Computed values

Ta$_{2}$Hf$_{6}$Mg$_{3}$Na$_{3}$N$_{14}$ (R3); DFT-PBEsol; V/N 11.2 Å³/atom
Al$_{3}$Cs$_{3}$Si$_{20}$ (Pm$\bar{3}$n), no spin; LAK; theoretical electronic band gap 1.32 eV
NiMg$_{4}$Ca$_{2}$Se$_{7}$ (R$\bar{3}$m); DFT (r2SCAN); max. atomic moment 1.44 Bohr magnetons; saturation magnetization 0.00 T; energy gain of the FM state over the most stable alternative spin configuration -10 meV per magnetic atom
LaTiRuO6 (P312); r2SCAN+U; enthalpy of formation -2.70 eV atom⁻¹
Sc2TaS5 (C2/m); r2SCAN+rVV10; V/N 20.7 Å³/atom
AlSi$_{2}$C$_{2}$N (Cmc2$_{1}$); derived from diffusion Monte Carlo on cohesion (with LDA's fixed nodes) and from the RPA on formation and cohesion (on r2SCAN's orbitals); amount by which the random phase approximation underestimates the cohesive energy 0.29 eV atom⁻¹
Au2RuMoO6 (P3); DFT (r2SCAN) (remark: the magnetic order is undecided); net magnetization 0.06 μB/atom
Ni$_{4}$Ca$_{5}$NaO$_{12}$ (C2); r2SCAN+U; volumetric mass density 4.40 g/cm3
copper(II) metasilicate (P$\bar{1}$); r2SCAN+U+rVV10; volumetric mass density 4.22 g/cm3; energy above the convex hull of competing phases 39 meV per atom
Sn$_{4}$Sc$_{3}$B (P$\bar{3}$1m); DFT (r2SCAN); net magnetization 0.00 μB/atom
AcRhS3 (Pnma); r2SCAN+rVV10; enthalpy of formation -1.59 eV atom⁻¹
KBi₂ScTiOs₂O₁₂ (No. 1); hybrid DFT (HSE06); net magnetization 0.00 μB/atom
Sn$_{2}$Al$_{3}$Nb$_{15}$ (1 0 1) surface (P4$_{2}$/m); DFT (r2SCAN); surface energy σ 2.17 J/m²
Ti3Mn3GaSi2 (P-62m); DFT-PBEsol; volumetric mass density 6.15 g/cm3; energy above the convex hull of competing phases 93 meV per atom; density of states at the Fermi energy 0.85 per eV per atom
Mn$_{2}$ZnSiS$_{5}$ (C2); r2SCAN+rVV10; volumetric mass density 3.20 g/cm3; energy above the convex hull of competing phases 27 meV per atom; cohesive energy 4.15 eV atom⁻¹
iron sesquioxide (C2/m); hybrid DFT (HSE06); V/N 10.8 Å³/atom [measured: Fe2O3 (R-3c): volume = 10.04 Å³/atom (diffraction)]
CaRuO5 (P-1); DFT (r2SCAN); theoretical electronic band gap 0.80 eV
zavaritskite (bismuth oxide fluoride), (0 0 1) face; DFT (r2SCAN); surface energy σ 0.22 J/m²
AlCa$_{2}$Li$_{9}$NF$_{13}$ (I4/mmm); hybrid DFT (HSE06); theoretical electronic band gap 3.83 eV
Mo$_{2}$ZnO$_{6}$ (P1); DFT (r2SCAN); B$_{0}$ 115 GPa
Bi$_{3}$GaAg$_{3}$Sc (P6$_{3}$/mmc); r2SCAN+rVV10; V/N 23.9 Å³/atom
In$_{3}$BiTe$_{6}$ (P2$_{1}$/m); DFT (r2SCAN); V/N 38.0 Å³/atom
Mn3CoGa2 (Cmmm); DFT (r2SCAN); max. atomic moment 3.58 Bohr magnetons; saturation magnetization 1.76 T; modulus of the electron spin polarization P(E$_{F}$) 8 %; energy gain of the FM state over the most stable alternative spin configuration 43 meV per magnetic atom
NiCo$_{2}$ (P$\bar{3}$m1); DFT (r2SCAN); net magnetization 1.54 μB/atom
IrBiYSe$_{5}$ (Pm); r2SCAN+rVV10 (remark: the magnetic order is undecided); net magnetization 0.01 μB/atom
Mn$_{3}$NiLa$_{4}$O$_{12}$ (P$\bar{1}$); r2SCAN+U; B$_{0}$ 165 GPa
PaN$_{2}$ (Fm$\bar{3}$m); DFT (r2SCAN); enthalpy of formation -1.42 eV atom⁻¹
V$_{2}$Fe$_{4}$CaO$_{12}$ (R3m); r2SCAN+U; E(lowest collinear) − E(spin spiral) 12.4 meV per magnetic atom; turn angle per unit length of the magnetic spiral 360 ° per nm; spin-spiral wavelength λ 10 angstrom; deviation from collinearity of the nearest mutually rotated spins in the spin spiral 62 deg
Sc$_{2}$FeMnO$_{6}$ (P321); r2SCAN+U; enthalpy of formation -2.89 eV atom⁻¹
Co$_{3}$Sc$_{3}$Ge$_{2}$As (P$\bar{6}$2m); DFT-PBEsol; shear modulus 84 GPa; E 213 GPa
niobium(IV) oxide (I4$_{1}$/a); DFT (r2SCAN); shear modulus 89 GPa; E 236 GPa [measured: NbO2 (tetragonal, I41/a): shear modulus = 97.7 GPa (298 K, Hill average from single-crystal constants, ultrasonic pulse)]
Bi$_{3}$Se$_{2}$S$_{2}$ (C2/m); r2SCAN+rVV10; net magnetization 0.00 μB/atom